Experimentally, CoTe2 (Pnnm) has a formation enthalpy of -19.5 kcal/mol (measured at 603-723 K, corrected to 298 K with estimated heat capacity change, emf cell). According to DFT (PBE), 1T-CoTe2 (remark: doubtful: it includes the strain energy of another functional's geometry) has a formation energy of -0.19 eV per atom.
According to DFT (PBE), NbW2CrAsP in Pm, monoclinic (2 + 2 superlattice) has a formation energy of -0.15 eV per atom.
At the PET-MAD-S 1.6 (machine-learned potential) level, Zr2HfTaGe4 in Pmmm, orthorhombic (2 + 2 superlattice) shows a formation energy of -0.40 eV per atom.
When AlFeCo2 (alloy, Pm-3m) is measured, the formation enthalpy is -90 kJ/mol (298 K, high-temperature direct synthesis calorimetry). At the DFT-LDA level, AlFeCo2 in P4/mmm (remark: doubtful: it includes the strain energy of another functional's geometry) shows a formation energy of -0.31 eV per atom.
At the DFT (PBE) level, HfZrTi2Ge4 in Pmm2, orthorhombic (1 + 1 superlattice) shows a formation energy of -0.49 eV per atom.
At the DFT (PBEsol) level, Cd2SSe in P3m1, trigonal shows a formation energy of -0.58 eV per atom.
According to DFT (r2SCAN), Mg6SSe5 in Cm, monoclinic has a formation energy of -1.50 eV per atom.
According to DFT (r2SCAN), AlGaPAs in R3m (1 + 1 superlattice) (remark: doubtful: it includes the strain energy of another functional's geometry) has a formation energy of -0.57 eV per atom.